{"formula": "ordered InP0.25Sb0.75", "sg": "R3m", "xc": "r²SCAN", "E_f [eV per atom]": -0.23}
{"formula": "Cs4Sr2Cl4IBr3", "sg": "Amm2", "xc": "GGA-PBEsol", "E_f [eV per atom]": -2.16}
{"formula": "Hf3NNi", "sg": "Cmcm", "xc": "LDA", "remark": "doubtful: it includes the strain energy of another functional's geometry", "E_f [eV per atom]": -1.19}
{"formula": "Al4Ni8ScTi2Zr", "sg": "I4/mmm", "xc": "PET-OMat-S (machine-learned potential)", "E_f [eV per atom]": -0.62}
{"formula": "Ga2LaSi2", "sg": "P-3m1", "xc": "BEEF-vdW", "E_f [eV per atom]": -0.34}
{"formula": "Br6CdSn2", "sg": "P-31m", "xc": "revTPSS", "remark": "doubtful: it includes the strain energy of another functional's geometry", "E_f [eV per atom]": -0.88}
{"formula": "Br8C10", "sg": "P2_1/c", "xc": "HSE06+D3(BJ)", "remark": "doubtful: it includes the strain energy of another functional's geometry", "E_f [eV per atom]": 0.14}
{"formula": "CuLaSe2", "sg": "P6_3/mmc", "xc": "HSE", "E_f [eV per atom]": -1.45}
{"formula": "PtSe4Sn", "sg": "C2/m", "xc": "LDA", "E_f [eV per atom]": -0.40}
{"formula": "Ca3MgO", "sg": "Pm-3m", "xc": "r²SCAN", "E_f [eV per atom]": -1.24}
{"formula": "Ni3AuSn2", "sg": "P63/mmc", "xc": "r²SCAN", "E_f [eV per atom]": -0.14}
{"formula": "Bi5P", "case": "2D slab", "xc": "SevenNet-l3i5 (machine-learned potential)", "remark": "doubtful: it relaxed to a cell whose proportions differ from the given one's by over 8%", "E_f [eV per atom]": 0.15}
{"formula": "C3H7NO2", "sg": "P-1", "observed": "formation enthalpy = -517.1 kJ/mol", "xc": "r2SCAN+D3(BJ)", "E_f [eV per atom]": -0.52}
{"formula": "GaB4N2P3", "sg": "R3m", "xc": "vdW-DF", "remark": "doubtful: it includes the strain energy of another functional's geometry", "E_f [eV per atom]": -0.23}
{"formula": "Cs3Se3TaTe", "sg": "Cmc2_1", "xc": "HSE", "E_f [eV per atom]": -1.21}
{"formula": "C7Sn9", "sg": "P3m1", "xc": "optB88-vdW", "remark": "doubtful: it includes the strain energy of another functional's geometry", "E_f [eV per atom]": 1.04}